First-principles data

When marcasite-type FeP₂ is calculated with PBE, the volume is 12.7 Å³ per atom.
We ran PBEsol on ZrSiC2 in P63mc and found that its volume is 13.1 Å³ per atom.
When rhombohedral ordered Ga₀.₈Al₀.₂Sb in R3m, no. 160 is calculated with optB88-vdW, the volume is 30.5 Å³ per atom.
We ran r²SCAN on orthorhombic GeSi₁₁ in C222, no. 21 and found that its volume is 15.5 Å³ per atom.
When trigonal GeTaCSn in P3m1, no. 156 is calculated with PBEsol, the volume is 18.4 Å³ per atom.
When rhombohedral ordered Ge₀.₂₅Si₀.₇₅ in R3m, no. 160 (biaxially strained by +1.5% in the (0001) plane) is calculated with Tersoff (force field), the volume is 21.1 Å³ per atom.
We ran PBE on monoclinic Nb₂Mo₂Se₅S in Pm, no. 6 and found that its volume is 19.5 Å³ per atom.
As measured, unstrained SiO2 (P3121) has a volume of 12.62 Å³/atom (diffraction). When low quartz (SiO₂) (biaxially strained by +0.5% in the (0001) plane) is calculated with PBEsol, the volume is 12.9 Å³ per atom.
We ran PET-OMat-S (machine-learned potential) on monoclinic BaSb₂ in P2₁/m, no. 11 (biaxially strained by +1.5% in the (001) plane) and found that its volume is 36.7 Å³ per atom.
Measurements on Ge (Fd-3m) find a volume of 22.64 Å³/atom (298 K, diffraction). When Ge-IV is calculated with LDA, the volume is 20.7 Å³ per atom.
When rhombohedral AuCuBr₂ in R3m, no. 160 (under an applied pressure of 1.5 GPa) is calculated with PET-OMat-S (machine-learned potential), the volume is 25.1 Å³ per atom.
When orthorhombic Ba₂ZrTiO₆ in Pmm2, no. 25 (under an applied pressure of 3 GPa) is calculated with r2SCAN+D3(BJ)-ATM, the volume is 13.6 Å³ per atom.